First-principles data

We ran RPA@r²SCAN on TaMo3W2Al2 in I4mm and found that its ΔH_mix relative to Ta2WAl (P4/mmm) and Mo2WAl (P4/mmm) is 25.28 meV per atom.

When a neutral Co-on-Al antisite (next to 9 Al and 3 Co) in CoCu2Al3 in P3m1 (54-atom cell) is calculated with r2SCAN meta-GGA, the average displacement of first-nearest-neighbor atoms away from the defect site is -0.073 Å and the maximum host-atom displacement is 0.115 Å.

We ran HISS on Y4Sn3Si5 in C2 and found that its computed band gap Eg is 0.0 eV.

When the point defect Ag_Rh (5-fold site) in La2MnRh3Sb4 in C222 (1 in 9) is calculated with DFT (PBEsol), the DOS near EF (about ±0.4 eV) is 0.561 states/eV per atom, the near-EF spin polarization is -7.37 %, the net spin magnetic moment per cell is 10.75 μB and the maximum site-projected spin moment is 3.437 μB.

We ran DFT (PBEsol) on the neutral point defect W_Fe in V2WFe in Fm-3m (32-atom cell) (remark: doubtful: the average over energy may be far from the value at the Fermi level itself, and can even change the other way) and found that its DOS near EF (about ±0.4 eV) is 0.735 states/eV per atom.

When a neutral Li-on-Ti antisite (6-fold site) in LiFeTi2O6 in R3 (40-atom cell) is calculated with r2SCAN meta-GGA (remark: not the ground state), the net spin magnetic moment per cell is 17 μB and the maximum site-projected spin moment is 3.736 μB.

We ran DFT (PBEsol) on the point defect Sb_S (site 3 of 8) in Mg2HgZn5S8 in P3m1 (1 in 24) (remark: doubtful: the moment doesn't fit the electron count, so bands are partly filled on this k-mesh) and found that its net spin magnetic moment per cell is 0.714 μB and its maximum site-projected spin moment is 0.176 μB.

We ran r2SCAN meta-GGA on the neutral point defect V_In (next to 4 P) in ordered InP0.75As0.25 in P-4m2 (32-atom cell, from the pure elements) and found that its E_form is 4.7 eV.

We ran DFT-LDA on Cs5CuSb2 (11-20) in R-3m (12.7 Å film) and found that its electron affinity (EA) is 1.2 eV.

When MgLaPt (1 0 0) in P4/nmm (4.2 Å film) is calculated with TM, the work function is 2.4 eV.

We ran HSE06 hybrid DFT on the neutral point defect Vac_V (site 3 of 4) in V15Al in Pm-3m (32-atom cell) and found that its DOS near EF (about ±0.4 eV) is 0.942 states/eV per atom.

We ran r²SCAN+SOC on the point defect Zn_In in TlSe-type In0.5Ga0.5Te (25% Zn) and found that its computed HOMO-LUMO energy gap ΔEHL is 0.000 eV.

We ran HSE06 hybrid DFT on Pb8S3Se4Te in P4/mmm and found that its computed widest gap in the density of states around EF is 0.594 eV and its computed HOMO-LUMO energy gap ΔEHL is 0.594 eV.

When Pt3Zn2 in P4/mmm is calculated with DFT (PBEsol), the volume per atom is 14 Å³ per atom.

We ran PET-MAD-S 1.6 (machine-learned potential) on Cd4ZnSTe4 in Imm2 (remark: without LO-TO splitting) and found that its highest phonon wavenumber at q = 0 (without LO–TO splitting) is 240 cm-1.

In the lab, Sn2TiO4 (P42/mbc) shows an optical gap of 1.5 eV (roughly, the onset of the photovoltage, at an unstated temperature, by surface photovoltage spectroscopy, on a powder). When the point defect Tl_Sn in Sn2TiO4 in P4_2/mbc (1 in 8) is calculated with HSE06 hybrid DFT, the computed widest gap in the density of states around EF is 1.328 eV and the computed HOMO-LUMO energy gap ΔEHL is 0.000 eV.

We ran r2SCAN meta-GGA on La2Zn3Ag5 in C2 and found that its volume per atom is 21 Å³ per atom.

We ran optB88-vdW on Te substituting for I in Na2TcI6 in R-3 (1 in 24) and found that its DOS near EF (about ±0.4 eV) is 0.753 states/eV per atom.

We ran r2SCAN meta-GGA on Ag substituting for Nb in A15 Nb3Al in Pm-3n (1 in 24) and found that its substitutional energy is 0.3 eV.

We ran DFT (PBEsol) on Hg2ZnSe3 (11-20) in P3m1 (10.5 Å film) and found that its ionization potential (IP) is 5.4 eV.

We ran r²SCAN+D3(BJ)-ATM on BaRh2In (10-10) in P6_3/mmc (12.0 Å film) and found that its DOS near EF (about ±0.2 eV) is 0.577 states/eV per atom.

When the (110) surface of Pt3AuZn4 in P4/mmm (10.1 Å film) is calculated with r2SCAN meta-GGA, the surface energy per unit area is 1.6 J/m2.

We ran HISS on TiCr2 in Fd-3m and found that its DOS near EF (about ±0.4 eV) is 0.360 states/eV per atom.

When Zr2PdGe2 in P4/mbm is calculated with DFT (PBEsol) (remark: doubtful: the average over energy may be far from the value at the Fermi level itself, and can even change the other way), the DOS near EF (about ±0.2 eV) is 0.473 states/eV per atom.